- Co₂PdNi₆(001) surface (C2/m), 7.1 Å slab: LDA (remark: doubtful: it includes the strain energy of another functional's geometry) surface energy γ 3.57 J/m^2
- rhombohedral perovskite LaAlO₃, Pd_Al, 1 in every 8 substituted: HSE06 (remark: doubtful) calculated largest Eg near the Fermi energy 1.641 eV; vs measured: undoped LaAlO3 (R-3c): band gap 5.6 eV (single crystal, optical measurement)